| compound | symmetry | case | functional | result | observed |
|---|---|---|---|---|---|
| CrP | P-6m2 | - | r2SCAN meta-GGA | energy of formation -0.39 eV/atom | CrP (Pnma): formation enthalpy -124 kJ/mol (give or take 0.044, at 298 K, by chemical transport) |
| KI | Fm-3m | - | HSE06 hybrid DFT | calculated band gap 5.03 eV | band gap 6.3 eV |
| MgAl2Ti3O10 | Amm2 | - | HSE06 hybrid DFT | energy of formation -3.14 eV/atom | - |
| MnB4 | P42/nmc | - | r2SCAN meta-GGA | largest atomic moment 0.91 μB; magnetisation 0.33 T; size of the spin polarisation at Fermi level 95 %; lead of parallel spins over the best other order 115 meV per magnetic atom | - |
| Li2Cd3GeTe3Se2S | P1 | (1 1 0) facet | r2SCAN+rVV10 | surface energy 0.42 J/m2 | - |
| NaCu3TiSe4 | P-43m | - | HSE06 hybrid DFT | volume 22.9 Å³/atom | - |
| KGa3Al2SnP6 | R3m | - | HSE06 hybrid DFT | lattice thermal conductivity along a at 300 K by the Boltzmann equation in HSE06 14.37 W/(m K); lattice thermal conductivity along b at 300 K by the Boltzmann equation in HSE06 14.37 W/(m K); lattice thermal conductivity along c at 300 K by the Boltzmann equation in HSE06 1.97 W/(m K); free path beyond which half of the heat is carried at 300 K by the Boltzmann equation in HSE06 43.5 nm; mean lattice thermal conductivity with one isotope of each element at 300 K by the Boltzmann equation in HSE06 10.56 W/(m K); share of the heat-carrying phonons' scattering that is by four-phonon collisions at 300 K by the Boltzmann equation in HSE06 11.9 % | - |
| Zr2TiGeO8 | I-4 | - | r2SCAN+rVV10 | energy of formation -3.24 eV/atom | - |
| LiAl(CN2)2 | Pbcn | - | HSEsol | calculated band gap 4.82 eV | - |
| CsMg6Al5Te14 | P1 | - | r2SCANh | net moment 0.00 μB/atom | - |
| Li2SrCa2Ge2Te4Se2 | R-3m | - | r2SCAN+rVV10 | density 4.71 g/cm³; energy above competing phases 84 meV/atom; cohesive energy 3.79 eV/atom | - |
| Sn4AsSe3 | Pm-3m | spin-orbit: if heavy | Eliashberg theory (on r2SCAN's linear response, with PBEsol's spin-orbit correction) | superconducting temperature by isotropic Eliashberg theory 8.1 K; superconducting temperature by anisotropic Eliashberg theory in r2SCAN, with any correction for spin-orbit coupling 8.3 K; electron-phonon coupling λ 1.32; logarithmic mean energy of the phonons that couple in r2SCAN, with any correction for spin-orbit coupling 7.5 meV; Sommerfeld coefficient γ in r2SCAN, with any correction for spin-orbit coupling 18.96 mJ/(mol K²); London penetration depth without defects in r2SCAN, with any correction for spin-orbit coupling 89 nm | - |